First-principles data

* rhombohedral Sr2NBr in R-3m, No. 166: HSE06@PBE calculated band gap 3.06 eV
* Ca3SeC3 in Cmmm, +0.5% uniaxial strain along [010]: rSCAN calculated band gap 0.54 eV
* tetragonal NaRbK2OI2 in I4mm, No. 107: GGA-PBEsol calculated band gap 1.28 eV
* trigonal Sr2CdI6 in P-31m, No. 162: rVV10 calculated band gap 1.94 eV
* orthorhombic LaZrGe in Fmmm, No. 69: HSE12s calculated band gap 0.00 eV
* ScInAl2N4 in R-3m: DD-RSH-CAM calculated band gap 3.07 eV
* hexagonal LuHAt2 in P63/mmc, No. 194: DSH calculated band gap 3.87 eV
* orthorhombic In3AlP3As in Amm2, No. 38, (010) in-plane biaxial strain of +2.4%: DD-RSH-CAM calculated band gap 1.28 eV
* rhombohedral LaZnAsO in R-3m, No. 166: DFT-LDA calculated band gap 0.85 eV [experiment: LaZnAsO (tetragonal ZrCuSiAs-type, P4/nmm): band gap = 1.5 eV (quoted from earlier work)]
* trigonal TeS2 in P-3m1, No. 164, (0001) in-plane biaxial strain of -3%: HSE06+D3(BJ) calculated band gap 0.98 eV
* tetragonal NaAlSnTe4 in I-4, No. 82: SCAN0 calculated band gap 2.79 eV
* monoclinic LaIn2BiTe4 in P2/m, No. 10, (001) in-plane biaxial strain of +3.6%: HSE calculated band gap 0.00 eV
* tetragonal YHfZr2N in P4/mmm, No. 123, cell parameters taken from ScHfZr2N: r²SCAN calculated band gap 0.00 eV
* TaSe2H in R3m: GW (G0W0 from HSE06) calculated band gap 2.69 eV
* orthorhombic Al4PNSb2 in Amm2, No. 38: HSE calculated band gap 0.00 eV
* monoclinic Rb2PbZn2S4 in C2/m, No. 12: RS-DDH calculated band gap 2.72 eV
* tetragonal Cs2TlCl5 in I4mm, No. 107: HSE calculated band gap 3.41 eV
* cubic RuRh7 in Fm-3m, No. 225: HSE calculated band gap 0.00 eV
* orthorhombic SnMg3SeTe3 in Pmm2, No. 25: WC calculated band gap 0.84 eV
* rhombohedral LaPtAl4Ge2 in R-3m, No. 166, cell parameters taken from LaNiAl4Ge2: HSE12 calculated band gap 0.00 eV
* LaZn3Al in I4mm: SCAN+rVV10 calculated band gap 0.00 eV
* trigonal ordered CdSe0.5Te0.5 in P3m1, No. 156: HISS calculated band gap 1.40 eV
* rhombohedral YC in R-3m, No. 166, cell parameters taken from YB: HSE03 calculated band gap 0.00 eV
* cubic BaF2 in Fm-3m, started as C2/m: N12-SX calculated band gap 8.86 eV [experiment: band gap = 10.59 eV]
* In2GaAlP4 in R3m: B1WC calculated band gap 1.80 eV [experiment: Al0.25Ga0.25In0.5P (alloy, F-43m): band gap = 2.25 eV (disordered alloy, at direct-indirect crossover composition)]
* orthorhombic NbGa in Cmcm, No. 63, (010) in-plane biaxial strain of -1.5%: HSE calculated band gap 0.00 eV
* hexagonal WCu3 in P63/mmc, No. 194: HSE calculated band gap 0.00 eV
* AgAu5Cd2 in I4/mmm: HSE calculated band gap 0.00 eV
* HfZrTiTe3S3 in P1: HSE06+D3(BJ) calculated band gap 0.00 eV
* Sr2TeBrCl in P3m1: DD-RSH-CAM calculated band gap 4.65 eV
* Mo2CSi in Pmn21: GGA-PBEsol calculated band gap 0.00 eV
* rhombohedral RbIO3 in R3m, No. 160, cell parameters taken from CsIO3: evGW0@r2SCAN calculated band gap 5.81 eV [experiment: unstrained RbIO3 (R3m): band gap = 4.0 eV (powder)]